Simulation summary

formula & space group & system & functional & remark & result & observed \\
\hline
SnHf4S10 & C2/m & isolated sheet, 1L & PET-OMAD-S+D3(BJ) (machine-learned potential) & - & cleavage energy 0.60 J/m² & - \\
Mg2HgBe3Te6 & Cm & - & r²SCAN & - & calculated band gap 1.37 eV & - \\
PtBa4O6 & R-3c & neutral O vacancy, 44-site supercell & DD-r2SCANH & - & calculated widest gap near the Fermi level 3.889 eV; calculated gap between filled and empty levels 3.889 eV & - \\
HfGeSi2O8 & Cmm2 & - & PBEsol & - & volume 9.4 Å³ per atom & - \\
Mg2Y2Cu & C2/c & neutral Y vacancy, 30-atom cell, from the pure elements & r²SCAN & - & formation energy 1.85 eV & - \\
VBa2O4 & P21/c & As at the O position (site 4 of 4), 1 out of 16 & PBEsol & - & density of states within about 0.4 eV of the Fermi level 0.399 states/eV per atom; spin polarisation near the Fermi level 68.41 %; net spin moment of the cell 3 μB; largest spin moment on one atom 0.695 μB & - \\
PuOsB4 & Cmmm & - & LDA & not the ground state & density of states within about 0.4 eV of the Fermi level 0.876 states/eV per atom; spin polarisation near the Fermi level 70.59 %; largest spin moment on one atom 4.014 μB & - \\
Cs2MnBr6 & Fm-3m & (110) surface, 11.2 Å film & r²SCAN & - & magnetic moment 0.33 μB per atom & - \\
Sn5InO3F3Br3 & P1 & pair in the far arrangement & HISS & - & calculated widest gap near the Fermi level 2.566 eV; calculated gap between filled and empty levels 2.566 eV & - \\
ordered Cd0.375Zn0.625Se & Pmm2 & neutral Zn-on-Cd antisite defect (site 2 of 3), 32-atom supercell, elemental reference states & HSE06 & doubtful: it includes the strain energy of another functional's geometry & formation energy -0.31 eV & - \\
PdCuZnAl & P4mm & Ga substituting for Zn, 1 in 8 & r2SCAN+SOC & - & substitution energy 0.05 eV & - \\
Mg2SiTe4 & I-42m & As substituting for Te, 1 in 20 & r2SCAN+D4 & doubtful: it includes the strain energy of another functional's geometry & substitution energy 1.27 eV & - \\
AgZrHf2N & P2/m & As at the N position, 1 out of 6 & PBEsol & - & substitution energy 5.59 eV & - \\
AcLi2NaP2 & P-3m1 & - & PBEsol+SOC & - & calculated widest gap near the Fermi level 0.800 eV; calculated gap between filled and empty levels 0.800 eV & - \\
Ga2ZnMgBa & I-4m2 & (100) face, film thickness 6.8 Å & LDA & - & density of states within about 0.2 eV of the Fermi level 0.455 states/eV per atom & - \\
BaGe7P12 & R-3 & - & SG4 & - & calculated widest gap near the Fermi level 1.025 eV; calculated gap between filled and empty levels 1.025 eV & band gap = 1.6 eV (powder, diffuse reflectance) \\
MoZnO4 & - & Li at the Zn position in a sheet, 1 out of 6 & HSE06 & doubtful: it includes the strain energy of another functional's geometry & substitution energy 1.62 eV & - \\
TiMnSc2O6 & R3 & - & HISS & - & calculated widest gap near the Fermi level 4.203 eV; calculated gap between filled and empty levels 4.203 eV; largest spin moment on one atom 4.335 μB & - \\
Zn4CdS2Te3 & Cm & (010) face, film thickness 8.3 Å & HSE06 & - & mean distance to the nearest neighbour 2.419 Å; distance between the film's outermost nuclei 6.999 Å; shortest distance between two atoms 2.277 Å & - \\
Ag2Te3Mo3O16 & C2 & neutral native Ag interstitial, 24-atom supercell, elemental reference states & r²SCAN & - & formation energy 1.96 eV & - \\
zinc blende HgS & - & Pd at the Hg position, 1 out of 16 & HSE06 & doubtful: a hybrid seldom loses a moment, so this one has probably kept a false state from its start & calculated widest gap near the Fermi level 0.254 eV; calculated gap between filled and empty levels 0.000 eV; net spin moment of the cell 0.000 μB; largest spin moment on one atom 0.000 μB & HgS (F-43m): optical gap = 0.54 eV (film, absorption edge from transmission and reflection) \\
Pd2F5 & P-1 & - & AM05 & - & density of states within about 0.4 eV of the Fermi level 0.510 states/eV per atom & - \\
Ga2Co2Y & P4/nmm & (100) face, film thickness 8.1 Å & TM & - & magnetic moment 0.27 μB per atom & - \\
ordered Mg0.5Zn0.5Se & Pmn21 & - & SevenNet-0 (machine-learned potential) & - & lowest optical phonon at the zone centre (negative if imaginary) 61.44 cm⁻¹ & - \\
Cu3SrBaO5 & Amm2 & - & r2SCAN-L & - & density of states within about 0.4 eV of the Fermi level 0.277 states/eV per atom & - \\
PdTiGe & P63mc & - & PBEsol & - & bulk modulus 150 GPa & - \\
rhombohedral MoB2 & - & Mg at the Mo position, 1 out of 8 & AM05 & doubtful: it includes the strain energy of another functional's geometry & substitution energy 1.94 eV & - \\
α-As2Te3 & C2/m & Cd at the Te position (site 3 of 3), 1 out of 18 & rVV10 & - & substitution energy 0.56 eV & - \\
Al2Ga2InN5 & I4mm & (110) face, film thickness 6.4 Å & HSE12 & - & calculated smallest direct gap 2.339 eV & - \\
NiPdCo2 & I-4m2 & (100) face, film thickness 7.3 Å & BLYP & - & density of states within about 0.2 eV of the Fermi level 1.263 states/eV per atom; spin polarisation near the Fermi level -74.01 %; largest spin moment on one atom 1.946 μB & - \\
AlNi4 & Imma & - & r²SCAN & - & formation energy -0.26 eV per atom & - \\
AlTi8 & I4/mmm & (001) face, film thickness 3.9 Å & r²SCAN & - & mean distance to the nearest neighbour 2.674 Å; distance between the film's outermost nuclei 1.976 Å; shortest distance between two atoms 2.652 Å & - \\